Computed values

- ordered Mg₀.₅Cd₀.₅Te (P4̄m2): HSE06 calculated smallest valence-to-conduction band gap at the same k-point 2.317 eV
- ordered Mg₀.₇₅Zn₀.₂₅Se (Cmmm): HSE06 calculated smallest valence-to-conduction band gap at the same k-point 1.569 eV
- ordered Cd₀.₅Zn₀.₅Te (P4̄m2): B3LYP calculated smallest valence-to-conduction band gap at the same k-point 2.093 eV
- ordered Sn₁.₅Ge₀.₅SiN₄ (Pm), at 2 gigapascals: HSE06@PBE calculated smallest valence-to-conduction band gap at the same k-point 2.622 eV
- tetragonal SrZrO3 (I4/mcm): HSE06@PBE calculated smallest valence-to-conduction band gap at the same k-point 5.616 eV
- ordered Sc₀.₂₅Al₀.₇₅N (P3m1): HSE06 calculated smallest valence-to-conduction band gap at the same k-point 4.356 eV
- GaScO₃ (R3c): PBEsol calculated smallest valence-to-conduction band gap at the same k-point 3.579 eV
- Sn₃CdO₄ (P4mm), using the MgSn₃O₄ cell parameters: HSE06@PBE calculated smallest valence-to-conduction band gap at the same k-point 1.664 eV
- rock-salt zinc monoxide (Fm3̄m): GW (G0W0@PBE) calculated smallest valence-to-conduction band gap at the same k-point 3.156 eV; vs measured: ZnO (P63mc): band gap 3.2 eV (bulk)
- SnAl2GeO6 (R3), +2.4% biaxial strain in the (0001) plane, other dimensions held: PBE0@PBE calculated smallest valence-to-conduction band gap at the same k-point 3.526 eV
- ordered MoSe₀.₅S₁.₅, two-dimensional crystal: PBEsol calculated smallest valence-to-conduction band gap at the same k-point 1.714 eV
- Ge₂Sb₂S₅ (Cm): HSEsol calculated smallest valence-to-conduction band gap at the same k-point 0.754 eV
- Y₂GeO₅ (yttrium oxyorthogermanate) (C2/c), +1.2% (100) biaxial strain: PBE calculated smallest valence-to-conduction band gap at the same k-point 4.300 eV
- ilmenite-type MnGeO3 (R-3), -1.2% uniaxial strain along [0001]: PBEsol calculated smallest valence-to-conduction band gap at the same k-point 1.108 eV
- ordered Hg₀.₅Mg₀.₅Se₀.₅Te₀.₅ (R3m): PBE0 calculated smallest valence-to-conduction band gap at the same k-point 1.532 eV
- KO (dipotassium peroxide) (P6̄2m): WC calculated smallest valence-to-conduction band gap at the same k-point 2.313 eV
- ordered LiTa₀.₅Nb₀.₅O₃ (R3), under uniaxial strain of +3% in the [11̄00] direction: PBE calculated smallest valence-to-conduction band gap at the same k-point 3.338 eV
- vacancy-ordered double perovskite Cs2TeCl6 (Fm-3m), -2.4% uniaxial strain along [110]: HSE06 calculated smallest valence-to-conduction band gap at the same k-point 3.700 eV
- ordered In₀.₇₅Ga₀.₂₅Te₀.₅Se₀.₅ (F222), -0.75% (010) biaxial strain: PBE (remark: doubtful: the gap is so narrow that the bands may be crossed or inverted) calculated smallest valence-to-conduction band gap at the same k-point 0.106 eV
- wurtzite cadmium(II) telluride (P6₃mc), -1% (0001) biaxial strain: HSE06@PBE calculated smallest valence-to-conduction band gap at the same k-point 1.291 eV; vs measured: CdTe (P63mc): band gap 1.47 eV (film, UV-Vis absorption)
- CuK₂SbI₆ (Fm3̄m): HSE03 calculated smallest valence-to-conduction band gap at the same k-point 1.665 eV
- TiZr₂Pb₃O₉ (Cm): PBEsol calculated smallest valence-to-conduction band gap at the same k-point 2.809 eV
- ordered AsSbSe₀.₅Te₂.₅ (Pm), +0.5% (001) biaxial strain: GW (G0W0@PBE) (remark: doubtful: the k-points may have missed a band edge, or a crossing of bands) calculated smallest valence-to-conduction band gap at the same k-point 0.289 eV
- BaPbZr2O6 (Pmm2): PBEsol calculated smallest valence-to-conduction band gap at the same k-point 3.581 eV